Calculated properties

crystal & space group & system & method & remark & result & experiment \\
\hline
InGa$_{2}$AsSb$_{2}$ & P3m1 & - & DFT (LDA) & - & mean density of states in a window of roughly ±0.4 eV centred on E$_{F}$ 0.098 states/eV per atom & - \\
RbKBa6 & P-6m2 & - & DFT-PBE & - & mean density of states in a window of roughly ±0.4 eV centred on E$_{F}$ 1.648 states/eV per atom & - \\
GeSi$_{4}$C & P3m1 & neutral Si monovacancy (site 4 of 4), 24-atom supercell & DFT-PBE & doubtful & mean density of states in a window of roughly ±0.4 eV centred on E$_{F}$ 0.216 states/eV per atom & - \\
NbW$_{3}$Se$_{2}$Te$_{6}$ & Pm & - & PBE+D3(BJ) & - & mean density of states in a window of roughly ±0.4 eV centred on E$_{F}$ 0.318 states/eV per atom & - \\
beta-Ga$_{2}$O$_{3}$ & C2/m & (100) surface plane, d$_{slab}$ = 11.9 Å & HSE06@PBE & - & CBM depth below vacuum 4.42 eV & electron affinity 4 eV (single crystal, (100) face, photoemission spectroscopy) \\
gray As & - & (11$\bar{2}$0) surface plane, d$_{slab}$ = 17.1 Å & DFT-PBEsol & - & electron work function 4.78 eV & As (R-3m): work function 3.75 eV (flagged relatively uncertain, photoemission) \\
Pt$_{2}$GeSi & Pmn2$_{1}$ & - & PET-OMAD-S (machine-learned potential) & - & lowest Γ-point phonon frequency excluding acoustic modes (imaginary reported as negative) 30.54 cm-1 & - \\
Be3Ni & I4/mmm & (100) surface, 9.4 Å film & DFT-PBEsol & - & mean NN distance 2.181 Å; separation of the film's two opposite outermost atomic planes 7.745 Å; minimum distance between any two atoms 2.147 Å & - \\